In4Y2O9 (P-3c1, #165) was studied in r²SCAN, where its energy relative to competing phases equals 44 meV atom⁻¹. Al3Sc3Ge2Si (P-62m, #189) was studied in GGA-PBEsol, where its magnetization M equals 0.00 Bohr magnetons per atom. Within r²SCAN, Be2Ni5H2 (I4/mmm, #139) is found to have a magnetization M of 0.00 Bohr magnetons per atom. Measurements on BaOCNI (Pnma) find a volume of 23.53 Å³/atom (298 K, diffraction). Within r²SCAN+rVV10, BaOCNI (Pnma, #62) is found to have a mean atomic volume of 23.2 Å^3/atom. When Ba2IrO4 (I4/mmm) is measured, the ordered moment is 0.34 μB (for Ir, muon spin rotation). Ba2IrO4 (I4/mmm) was studied in r²SCAN (remark: the magnetic order is undecided), where its site magnetic moment (max.) equals 0.40 μ_B, its magnetization equals 0.09 T, its magnitude of the spin polarisation P at the Fermi energy equals 33 % and its lowest energy among non-FM spin configurations, referenced to FM equals 0.0 meV per magnetic atom. In experiments on Mg2SiO4 (forsterite, Pnma), the band gap is 8.8 eV (298 K, approximate value) and the density is 3.22 g/cm³ (specific gravity). dimagnesium silicate (I-42d, #122) was studied in HSE, where its theoretical lowest direct bandgap equals 6.20 eV and its density equals 2.97 g/cm^3. PaYPoO6 (C2/m, #12) was studied in r²SCAN, where its magnetization M equals 0.00 Bohr magnetons per atom. Experimentally, InI (Cmcm) has a density of 5.32 g/cm³ (orthorhombic, 298 K) and a cohesive energy of 2.35 eV per atom. indium monoiodide (Cmcm, #63) was studied in r²SCAN+rVV10, where its density equals 5.58 g/cm^3 and its E_coh equals 2.57 eV per atom. Within r²SCAN, ScCuPbS3 (P21/m, #11) is found to have an ε(0) of 47.2. Cd2Pr (P6/mmm, #191) was studied in r²SCAN (remark: 4f levels left out), where its theoretical band gap equals 0.00 eV. In2Mg4Cs2P3 (I4/mmm, #139) was studied in r²SCAN+rVV10, where its density equals 3.50 g/cm^3, its E_coh equals 2.86 eV per atom and its density of states at the Fermi energy equals 0.251 per eV per atom. Ac2O2Te (I4/mmm, #139) was studied in r²SCAN+rVV10, where its electron DOS mass equals 0.48 mₑ, its minimum directional electron effective mass equals 0.34 mₑ, its effective electron mass m_n* in the direction of largest mass equals 1.17 mₑ, its vertical energy gap from the conduction band edge to the next band up equals 0.40 eV, its hole DOS mass equals 4.06 mₑ and its smallest principal effective mass of holes equals 0.44 mₑ.